First-principles data

DFT-LDA gives MoAs2 in I4/mmm an atomic volume of 16 A^3/atom. In experiments on MoAs2 (C2), the volume is 16.77 Å³/atom (diffraction).

BLYP predicts that ZrTiAs2 in P-6m2 (P-6m2 order with 27% unlike pairs) has an atomic volume of 20 A^3/atom.

DFT-LDA gives Sn2CO in R-3m an atomic volume of 14 A^3/atom.

hybrid DFT (HSE06) gives CaBaPI in Pmm2 a calculated minimum direct energy gap of 1.762 eV.